Computed values

galena (PbS) [Fm-3m]
functional: rVV10
VRH shear modulus G: 30.55 GPa
Young's modulus (Voigt–Reuss–Hill average): 77.41 GPa
Hill-averaged Poisson ratio: 0.267
observed: shear modulus = 33 GPa (cubic, 293 K, polycrystal average from single-crystal data), Young's modulus = 70.4 GPa (ultrasonic pulse echo), Poisson's ratio = 0.267 (isotropic-solid value)

PbSnO2, atomically thin sheet, +3.2% biaxial strain in its plane
functional: SevenNet-l3i5 (machine-learned potential)
ΔE vs. the undeformed cell: 13.13 meV per atom
avg. in-plane σ_2D (tension > 0): 1.578 N/m

Hg2STe [No. 115], +1% biaxial strain in the (001) plane, other dimensions held
functional: PBE
calculated band gap: 0.0 eV

wurtzite indium phosphide
functional: LAK
formation enthalpy: -0.5 eV/atom
observed: InP (F-43m): formation enthalpy = -88.7 kJ/mol (298 K)

NaSn2 [No. 139]
functional: PBE+D3(BJ)
N(E) within ~0.2 eV of E_F: 0.459 states/eV per atom
Fermi velocity averaged over the Fermi surface: 8.286 10⁵ m/s

In3GaSbAs3 [Pm]
functional: PET-OMAD-S (machine-learned potential)
lowest optical phonon frequency at Γ (imaginary shown as negative): 28.43 cm-1

Ti2Au3In3 [Amm2]
functional: MACE-MPA-0 (machine-learned potential)
mean atomic volume: 19 Å³ per atom

Sb5GaN4As2 [P31m]
functional: r2SCAN
remark: without LO-TO splitting
highest-frequency Γ mode without LO–TO splitting: 579 cm-1

LuYFe4 [F-43m]
functional: PET-OMat-S (machine-learned potential)
bulk modulus: 69 GPa

L12 TiCo3 [No. 221], -1% biaxial strain in the (110) plane
functional: PBEsol
N(E) within ~0.2 eV of E_F: 1.305 states/eV per atom
Fermi velocity averaged over the Fermi surface: 2.432 10⁵ m/s
maximum local spin moment: 0.143 μB
average in-plane normal stress (+ tensile, − compressive): -2.079 GPa

FeMn2 [No. 164]
functional: MS2
remark: doubtful
N(E) within ~0.2 eV of E_F: 1.736 states/eV per atom
Fermi velocity averaged over the Fermi surface: 2.857 10⁵ m/s

tetragonal cesium superoxide, +1% biaxial strain in the (001) plane
functional: SevenNet-l3i5 (machine-learned potential)
mean atomic volume: 25 Å³ per atom
observed: unstrained CsO2 (I4/mmm): volume = 24.55 Å³/atom (diffraction)

RhO2 [P42/mnm], +1.5% uniaxial strain along [110]
functional: PBEsol
mean lateral strain ε_lat: -0.254 %

Ta3Re7 [No. 156], at 6 GPa
functional: PBEsol
mean atomic volume: 15 Å³ per atom

alpha-boron, -2.4% biaxial strain in the (10-10) plane
functional: PBEsol
lowest optical phonon frequency at Γ (imaginary shown as negative): 486.5 cm-1
average high-frequency dielectric constant: 9.586
mean long-wavelength refractive index: 3.096
observed: unstrained B (beta-rhombohedral, R-3m): electronic permittivity = 8.4 (polycrystal, short-wavelength side of the 21 um absorption band); unstrained B (phase not stated): refractive index = 3.2 (at 1000 nm)

Zn3S2Se [No. 156], +3.6% biaxial strain in the (0001) plane
functional: PBEsol
ΔE vs. the undeformed cell: 22.45 meV per atom
average in-plane normal stress (+ tensile, − compressive): 4.807 GPa

Mg7La [No. 123]
functional: PBE+SOC
density of states at the Fermi level: 0.537 states/eV per atom

CeCuZn [Imm2]
functional: PBE
lattice parameter a: 4.518 angstrom
cell length b: 6.701 angstrom
c-axis length: 7.792 angstrom
theoretical density: 7.574 g/cm³
avg. NN distance r_NN: 2.758 angstrom

KTiOSe [No. 25], +1.5% biaxial strain in the (100) plane, other dimensions held
functional: PBE
calculated band gap: 0.0 eV

Zn2MgWO6 [No. 87]
functional: LDA+U
conduction-band effective mass: 0.31 m_e

niobium phosphide (NbP) [No. 109]
functional: LDA
theoretical density: 6.697 g/cm³
avg. NN distance r_NN: 2.508 angstrom
lattice parameter a: 3.305 angstrom
c-axis length: 11.25 angstrom
mean Nb-site bond distance (CN = 6): 2.512 angstrom
observed: density = 6.5 g/cm³ (tetragonal, 298 K), a = 3.34, c = 11.408 Å (β)

ZrSi2O6 [No. 5], -2% uniaxial strain along [100]
functional: PBE
hole eff. mass (directional harmonic avg.): 3.597 m_e
ΔE vs. the undeformed cell: 1.514 meV per atom
applied uniaxial stress (σ > 0 for tension): -1.258 GPa

CoAg2Al2 [No. 166], spins alternating (0001) planes
functional: PBE
calculated band gap: 0.0 eV

Al2TaNbO8 [No. 8]
functional: PBE
calculated band gap: 3.6 eV

SnTe2O6 [No. 205]
functional: SevenNet-l3i5 (machine-learned potential)
mean atomic volume: 18 Å³ per atom

wurtzite GaAs [P63mc]
functional: LDA
calculated band gap: 0.5 eV
observed: GaAs (phase not stated): band gap = 1.42 eV (298 K, direct, intrinsic)

MoFeNi2 [No. 47]
functional: LDA
calculated band gap: 0.0 eV

hollandite-type KIr4O8 [No. 87], -2% biaxial strain in the (001) plane
functional: PBE
relative change in the (001) interplanar spacing: 0.793 %

Cd3ZnS2Se2 [No. 6], +2.4% biaxial strain in the (001) plane
functional: SevenNet-0 (machine-learned potential)
mean atomic volume: 27 Å³ per atom

Cu3Ni3In2Sb2 [No. 25]
functional: PBEsol
theoretical density: 8.751 g/cm³
avg. NN distance r_NN: 2.492 angstrom
lattice parameter a: 4.180 angstrom
cell length b: 5.217 angstrom
c-axis length: 7.310 angstrom
mean Cu-site bond distance (CN = 11): 2.717 angstrom

Na2RbS3 [Amm2]
functional: PBE
mean atomic volume: 28 Å³ per atom

2H-SiGe, -3% uniaxial strain along [11-20]
functional: PBE
calculated band gap: 0.2 eV
observed: Si0.5Ge0.5 (alloy, amorphous): optical gap = 1.43 eV (film, hydrogenated a-Si,Ge:H, about 50 at.% Ge, magnetron sputtered, Tauc plot)